Simulation summary

We ran PET-OMAD-S (machine-learned potential) on B2 TiRu and found that its volume is 14.1 Å³/atom. Experiment gives TiRu (Pm-3m) a volume of 14.47 Å³/atom (diffraction).
When hexagonal lanthanum oxide ((0001) in-plane biaxial strain of -2.4%) is calculated with GGA-PBEsol, the lowest optical phonon at the zone centre (negative if imaginary) is 103.6 cm⁻¹, the mean lattice thermal conductivity at 300 K is 5.176 W/(m K), the lattice thermal conductivity across the c axis at 300 K is 5.344 W/(m K), the lattice thermal conductivity along the c axis at 300 K is 4.841 W/(m K) and the mean lattice thermal conductivity at 300 K with a single isotope of each element is 5.178 W/(m K).
We ran r2SCAN meta-GGA on B1 hafnium nitride and found that its energy of formation is -1.99 eV/atom. Experimentally, it has a formation enthalpy of -88.2 kcal/mol (B1, 298 K).
We ran GGA-PBEsol on tetra-auricupride (AuCu) (9 GPa) and found that its density of states within about 0.2 eV of the Fermi level is 0.299 states/eV per atom, its mean Fermi velocity is 10.62 10⁵ m/s, its shear modulus (Hill average) is 46.10 GPa, its Young's modulus (Hill average) is 129.2 GPa, its elastic constant C11 is 264.7 GPa and its elastic constant C12 is 189.1 GPa. As measured, AuCu (fcc, Fm-3m) at ambient pressure has a Young's modulus of 102.97 GPa (polycrystal).
When half-Heusler YNiSb (under uniaxial strain of +3% in the [001] direction, other dimensions fixed) is calculated with DFT-LDA, the energy relative to the unstrained cell is 11.35 meV/atom and the uniaxial stress, positive in tension is 5.985 GPa.
We ran r2SCAN meta-GGA on MgZnO2 (space group P3m1) (+1.5% uniaxial strain along [0001]) and found that its energy relative to the unstrained cell is 1.047 meV/atom and its uniaxial stress, positive in tension is 2.017 GPa.
When ordered W₀.₅Mo₀.₅N (space group No. 25) is calculated with PET-OMat-S (machine-learned potential) (remark: without LO-TO splitting), the top optical phonon is 587 cm-1.
We ran PBE+D3 on berndtite (tin disulfide) (space group No. 164) (+2% equibiaxial strain in (0001), other strain components zero) and found that its theoretical smallest direct gap is 0.966 eV. Experimentally, unstrained SnS2 (P-3m1) has a smallest direct gap of 2.88 eV (optical measurement).
We ran GGA-PBE on Al3 As1 N2 (space group No. 156) and found that its energy of formation is -0.71 eV/atom.
When Ga1 In2 N3 (space group No. 164) ((0001) in-plane biaxial strain of +3%) is calculated with r2SCAN meta-GGA, the volume is 12.1 Å³/atom.
We ran GGA-PBEsol on Cu1 Y1 (space group No. 221) and found that its electron-phonon coupling constant λ is 0.378 and its electrons' mean free path at 300 K is 6.745 nm.
When ordered Ba₀.₅Sr₀.₅Al₄ (space group No. 65) is calculated with PET-OMAD-S (machine-learned potential), the shear modulus (Hill average) is 20.20 GPa, the Young's modulus (Hill average) is 53.48 GPa, the highest zone-centre vibration of the computed cell is 346.2 cm⁻¹, the energy of mixing from SrAl4 and BaAl4 in the I4/mmm structure is 1.300 meV/atom, the Poisson's ratio (Hill average) is 0.324 and the longitudinal speed of sound in a polycrystal is 4.868 km/s.
When CsCl-type MgPd (space group No. 221) is calculated with optB86b-vdW, the volume is 15.7 Å³/atom. In the lab, it shows a volume of 15.78 Å³/atom (diffraction).
We ran r2SCAN meta-GGA on body-centered cubic lithium and found that its density of states within about 0.2 eV of the Fermi level is 0.438 states/eV per atom, its mean Fermi velocity is 9.297 10⁵ m/s, its Drude plasma energy (mean over directions) is 6.949 eV and its resistivity times mean free path, ρλ (mean over directions) is 9.705 10⁻¹⁶ Ω m². As measured, it has a plasma energy of 6.4 eV (by fitting optical data).
We ran GGA-PBEsol on ordered AlSb₀.₂₅As₀.₇₅ (space group No. 215) (remark: doubtful) and found that its static permittivity is 12.6.
When cubic strontium fluoride is calculated with GW (G₀W₀@PBEsol), the theoretical band gap is 10.24 eV.